First-principles data

When AuInSe2 (P3m1) is calculated with DFT (LDA) (remark: doubtful), the mean Fermi speed is 3.700 10⁵ m/s.

When L12 CrPt3 is calculated with DFT (r2SCAN) (remark: doubtful), the mean Fermi speed is 3.106 10⁵ m/s.

We ran DFT-PBEsol on the Pd-Au compound PdAu (R-3m) (+3.6% biaxial (10-10) strain at constant perpendicular cell length) and found that its mean Fermi speed is 4.942 10⁵ m/s, its total energy per atom referenced to zero strain is 45.83 meV/atom and its ⟨σ_∥⟩ (tension positive) is 11.80 GPa.

We ran DFT-PBEsol on PdAgCuIn (P3m1) (remark: doubtful) and found that its mean Fermi speed is 7.455 10⁵ m/s.

We ran DFT-PBEsol on B2 AuZn (Pm-3m) (remark: doubtful) and found that its mean Fermi speed is 15.12 10⁵ m/s.

We ran DFT-PBE on InGaNSb (R3m) and found that its mean Fermi speed is 5.085 10⁵ m/s.

We ran DFT-PBEsol on the Lu-In compound LuIn3 (Pm-3m) and found that its mean Fermi speed is 7.876 10⁵ m/s, its VRH shear modulus G is 28.94 GPa, its polycrystalline Young's modulus (Hill) is 75.37 GPa, its elastic stiffness c11 is 98.48 GPa, its elastic stiffness c12 is 45.86 GPa and its elastic stiffness c44 is 30.85 GPa.

We ran rev-vdW-DF2 on TiWN2 (P-6m2) (+2% biaxial strain in the (0001) plane) and found that its mean Fermi speed is 2.780 10⁵ m/s.

When CuIn (P-6m2) is calculated with DFT-PBE (remark: doubtful), the mean Fermi speed is 10.14 10⁵ m/s.

When the Ag-Cu-Sn compound AgCuSn (P3m1) is calculated with DFT-PBEsol (remark: doubtful), the mean Fermi speed is 9.705 10⁵ m/s.

We ran DFT-PBE on manganese telluride (P63/mmc) (+2% (11-20) biaxial strain) and found that its mean Fermi speed is 3.361 10⁵ m/s and its highest spin moment of any atom is 3.856 Bohr magnetons. Measurements on MnTe (P63/mmc) find an ordered moment of 4.62 μB (for Mn, at 2 K, by neutron diffraction, on a single crystal).

We ran SCAN on the Sn-Bi compound SnBi (Fm-3m) (remark: doubtful) and found that its mean Fermi speed is 13.76 10⁵ m/s.

We ran DFT-PBE on the Mg-Al compound MgAl2 (P-3m1) (in the CdAl2 lattice) and found that its mean Fermi speed is 11.63 10⁵ m/s.

When 4H-Au (P63/mmc) (-0.75% uniaxial strain along [0001]) is calculated with PW91, the mean Fermi speed is 13.04 10⁵ m/s.

When cubic Mn3Ga (Fm-3m) is calculated with DFT-PBE (remark: not the ground state), the mean Fermi speed is 1.508 10⁵ m/s and the highest spin moment of any atom is 1.325 Bohr magnetons. Experiment gives Mn3Ga (I4/mmm) an ordered moment of 3 μB (powder, for Mn, neutron diffraction).

When delta-niobium nitride is calculated with DFT (r2SCAN), the mean Fermi speed is 9.271 10⁵ m/s.

When zirconium nitride (P63/mmc) (-1.5% (0001) biaxial strain) is calculated with DFT-PBEsol (remark: doubtful), the mean Fermi speed is 4.841 10⁵ m/s.

When the Hf-Ni-Cu compound Hf2NiCu (Amm2) (+1.6% biaxial (010) strain at constant perpendicular cell length) is calculated with WC, the mean Fermi speed is 2.101 10⁵ m/s, the total energy per atom referenced to zero strain is 9.972 meV/atom and the ⟨σ_∥⟩ (tension positive) is 5.803 GPa.

When the Pb-Sn compound PbSn (Pm-3m) is calculated with WC (remark: doubtful), the mean Fermi speed is 11.82 10⁵ m/s and the structural energy difference relative to the P4/mmm form is -84.08 meV/atom.

We ran DFT-PBEsol on nickel indium antimonide (Ni2InSb) (P4/mmm) and found that its mean Fermi speed is 5.205 10⁵ m/s.

We ran DFT (LDA) on the Y-Sn compound YSn3 (Fm-3m) (under an applied pressure of 3 GPa) (remark: doubtful) and found that its mean Fermi speed is 6.073 10⁵ m/s.

We ran LAK on L21 Co2FeAl and found that its mean Fermi speed is 5.575 10⁵ m/s and its highest spin moment of any atom is 2.957 Bohr magnetons. In experiments on CoFe0.5Al0.5 (Pm-3m), the ordered moment is 2.68 μB (film, 10 nm, for Fe, 300 K, XMCD sum rules).

We ran r²SCAN+rVV10 on the Ni-In compound NiIn3 (Immm) (remark: doubtful) and found that its mean Fermi speed is 9.029 10⁵ m/s.

When tantalum vanadium phosphide (TaVP2) (Pmm2) is calculated with DFT-PBE (remark: doubtful), the mean Fermi speed is 2.669 10⁵ m/s.